Computed values

formula & space group & case & functional & remark & result & experimental value \\
\hline
SnSi5 & P3m1 & +1.2% biaxial strain in the (0001) plane & TPSS & - & atomic volume 22.9 Å3/atom & - \\
LiSbTe2 & R3m & - & PBE & - & calculated minimum direct band gap 0.696 eV & - \\
β-brass (CuZn) & Pm-3m & - & PBEsol & - & atomic volume 12.4 Å3/atom & volume 12.77 Å³/atom (diffraction) \\
Ta2O5 & Pmmn & +0.75% uniaxial strain along [010] & PET-OMAD-S (machine-learned potential) & doubtful & atomic volume 13.8 Å3/atom & unstrained Ta2O5 (Pmmm): volume 12.73 Å³/atom (diffraction) \\
TiTa2 & Fd-3m & - & AM05 & - & calculated band gap E_g 0.00 eV & - \\
tetragonal Al4Co & #87 & - & PBEsol & - & electronic DOS in a window of about ±0.2 eV centered on the Fermi energy 0.467 states/eV per atom & - \\
orthorhombic ordered NiGe0.5Si0.5 & #31 & - & PW91 & - & enthalpy of formation -0.34 eV per atom & - \\
monoclinic zirconium trisulfide (ZrS3) & #11 & biaxially strained by +2% in the (001) plane, cell otherwise fixed & r2SCAN+D3(BJ) & - & lowest Γ-point phonon frequency excluding acoustic modes (imaginary reported as negative) 79.84 cm-1 & - \\
TaNbC2 & P4/mmm & - & PBE & - & K_0 314 GPa & - \\
monoclinic AlLuLa2O6 & #12 & -1.6% axial strain in the [001] direction & r²SCAN & - & electron effective mass m* 0.99 m₀ & - \\
BiSb5Se9 & - & sheet & PBEsol & - & ionization potential 5.48 eV & - \\
Ga3NPAs & Cm & -1% biaxial strain in the (001) plane & PBEsol & - & unit-cell edge length a 12.10 Å; length of lattice vector b 3.637 Å; c-axis lattice parameter 5.189 Å; crystal density 5.271 g/cm^3; mean nearest-neighbour distance 2.106 Å; minimum first-shell distance around Ga 1.949 Å & - \\